Simulation summary

Compound & Symmetry & Theory & Bulk modulus [GPa] & observed \\
\hline
CoNiGeSi & P2_1, no. 4 & PET-OMat-S (machine-learned potential) & 173 & - \\
ordered AlAs0.75P0.25 & P-43m, no. 215 & LAK & 78 & - \\
cadmium magnesium zinc telluride Cd3MgZn2Te6 & P31m, no. 157 & DFT (PBEsol) & 42 & - \\
calcium magnesium hydride CaMg3H8 & Immm, no. 71 & DFT (r2SCAN) & 48 & - \\
In2Ga2Te3S & R3m & PBE+D3(BJ) & 27 & - \\
ruthenium nickel silicide RuNiSi4 & C2/m, no. 12 & MACE-MPA-0 (machine-learned potential) & 169 & - \\
SnGe2SeTe2 & P3m1, no. 156 & DFT (PBEsol) & 45 & - \\
cobalt cadmium silicide Co2CdSi & P4/mmm, no. 123 & DFT (PBE) & 157 & - \\
YInAlGaO6 & R3, no. 146 & DFT (r2SCAN) & 171 & - \\
magnesium cadmium zinc oxide Mg2CdZn3O6 & P3m1, no. 156 & DFT (r2SCAN) & 175 & - \\
B1 potassium hydride & - & DFT (PBEsol) & 15 & bulk modulus 15.6 GPa (powder, high-pressure X-ray diffraction) \\
Ag2SbPS6 & Cm & PET-MAD-S 1.6 (machine-learned potential) & 16 & - \\